Simulation summary

SmMn4Sn6 (space group C2)
functional: PBE
volume: 21 Å³/atom

MnBi (space group P6_3/mmc), ε_biax = -2.25% in the (11-20) plane
functional: LDA
volume: 20 Å³/atom

Pb3Si5 (space group C222)
functional: SevenNet-l3i5 (machine-learned potential)
formation energy: 0.3 eV/atom

MgZn2O3 (space group Imm2), -2.4% strain applied along the [001] axis
functional: PBEsol
static dielectric constant: 8

BaTiO3 (space group C222_1), +1.5% strain applied along the [001] axis
functional: PBE
hole mass (harmonic mean over directions): 1.792 m_e
energy relative to the unstrained cell: 1.979 meV/atom
uniaxial stress, positive in tension: 3.259 GPa

Sn2OF5 (space group C2/m)
functional: PBE
remark: doubtful: it includes the strain energy of another functional's geometry
formation energy: -2.3 eV/atom

In2Al4N3Sb3 (space group P3m1)
functional: rVV10
formation energy: -0.3 eV/atom

Mo3ReS8 (space group Pmm2), +1% strain applied along the [100] axis
functional: GFN1-xTB (tight binding)
density of states within about 0.4 eV of the Fermi level: 0.232 states/eV per atom

Ag3SBr (space group R32)
functional: optB88-vdW
computed band gap: 0.3 eV
experiment: Ag3SBr (cubic anti-perovskite, Pm-3m): band gap = 0.97 eV (film, photothermal deflection spectroscopy)

KCuTiN2 (space group P-4m2), +1% (001) biaxial strain, out-of-plane dimension fixed
functional: PBEsol
computed smallest direct gap: 1.201 eV

GeSi2C3 (space group P63mc), -1.6% biaxial strain in the (11-20) plane
functional: PBE
volume: 11 Å³/atom

AuSi4 (space group Ccce)
functional: r2SCAN+SOC
density of states within about 0.4 eV of the Fermi level: 0.351 states/eV per atom

NbW (space group R-3m)
functional: PBEsol
density: 13.58 g/cm³
mean distance to the nearest neighbour: 2.743 Å
lattice constant a: 3.047 Å
lattice constant c: 12.63 Å
mean distance from the W site to its 6 nearest neighbours: 2.743 Å

LaMnAu2 (space group P4/mmm)
functional: PET-OMat-S (machine-learned potential)
elastic constant C44: 27.64 GPa
Poisson's ratio (Hill average): 0.372

CdGeN2 (space group P3m1)
functional: SevenNet-l3i5 (machine-learned potential)
lowest optical phonon at the zone centre (negative if imaginary): 91.85 cm⁻¹

CrCoSi6P6 (space group P2_1)
functional: PBE
formation energy: -0.2 eV/atom

ordered In0.5Ga0.5Se (space group R3m), ε_biax = -2.4% in the (0001) plane
functional: SevenNet-l3i5+D3(BJ) (machine-learned potential)
remark: without LO-TO splitting
highest zone-center phonon frequency: 267 cm-1

Mg2Cd2I5Cl3, sheet, +2% biaxial strain in its plane
functional: PBE
computed smallest direct gap: 2.337 eV

Li3Zr2Ir3B (space group R3m), -0.75% uniaxial strain along [0001]
functional: PET-OMAD-S (machine-learned potential)
energy relative to the unstrained cell: 0.457 meV/atom
uniaxial stress, positive in tension: -1.420 GPa

Zn2WGeO6 (space group R3)
functional: SevenNet-l3i5 (machine-learned potential)
elastic constant C44: 25.03 GPa

MnAl2Te4 (space group Fmm2), ε_biax = -0.8% in the (001) plane
functional: PBEsol
remark: doubtful
hole mass (harmonic mean over directions): 0.339 m_e

GeSi2O6 (space group C2), -0.8% strain applied along the [001] axis
functional: PBE
computed smallest direct gap: 4.748 eV

TiSiC2 (space group P63mc), -3% biaxial strain in the (0001) plane
functional: PBEsol
mean electron effective mass: 0.32 m_e

HfTaFe4 (space group P6_3mc), ε_biax = +1.5% in the (0001) plane
functional: PBE
net magnetic moment: 1.0 μB/atom

Ba2Mn2As2O (space group P6_3/mmc)
functional: PBEsol
remark: not the ground state
volume: 23 Å³/atom

InBN2 (space group P3m1)
functional: LDA
remark: doubtful: the cell is unstable against strain in DFT
elastic constant C11: 76.33 GPa
elastic constant C12: 309.5 GPa
elastic constant C13: 118.2 GPa
elastic constant C33: 599.2 GPa
elastic constant C44: 54.99 GPa

V2TaMoS8 (space group P-6m2), +2.25% biaxial strain in the (0001) plane
functional: PBE+D3(BJ)
lattice constant a: 3.262 Å
lattice constant c: 23.43 Å
density: 4.888 g/cm³
mean distance to the nearest neighbour: 2.412 Å
shortest distance from S to its first shell of neighbours: 2.380 Å
longest distance from S to its first shell of neighbours: 2.459 Å

InGa2As3 (space group P3m1), +1.6% biaxial strain in the (10-10) plane
functional: PBEsol
lattice constant c: 10.25 Å
density: 5.293 g/cm³
mean distance to the nearest neighbour: 2.499 Å
shortest distance from As to its first shell of neighbours: 2.470 Å
longest distance from As to its first shell of neighbours: 2.660 Å
strain normal to the (10-10) plane: -1.069 %

CoNi4Si10 (space group R-3m)
functional: MACE-MPA-0 (machine-learned potential)
shear modulus (Hill average): 55.77 GPa
Young's modulus (Hill average): 151.1 GPa
elastic constant C11: 255.5 GPa
elastic constant C12: 136.8 GPa
elastic constant C13: 127.8 GPa
elastic constant C33: 265.5 GPa

Sr2ZnReO6 (space group Fm-3m)
functional: SevenNet-l3i5 (machine-learned potential)
formation energy: -2.1 eV/atom

Mo2SeTe3 (space group P3m1), +2% uniaxial strain along [0001], other dimensions held
functional: rVV10
mean distance to the nearest neighbour: 2.707 Å
shortest distance from Se to its first shell of neighbours: 2.604 Å
longest distance from Se to its first shell of neighbours: 2.604 Å

TiPtPd2Si4 (space group Pm), -3% strain applied along the [010] axis
functional: PET-OMAD-S (machine-learned potential)
volume: 15 Å³/atom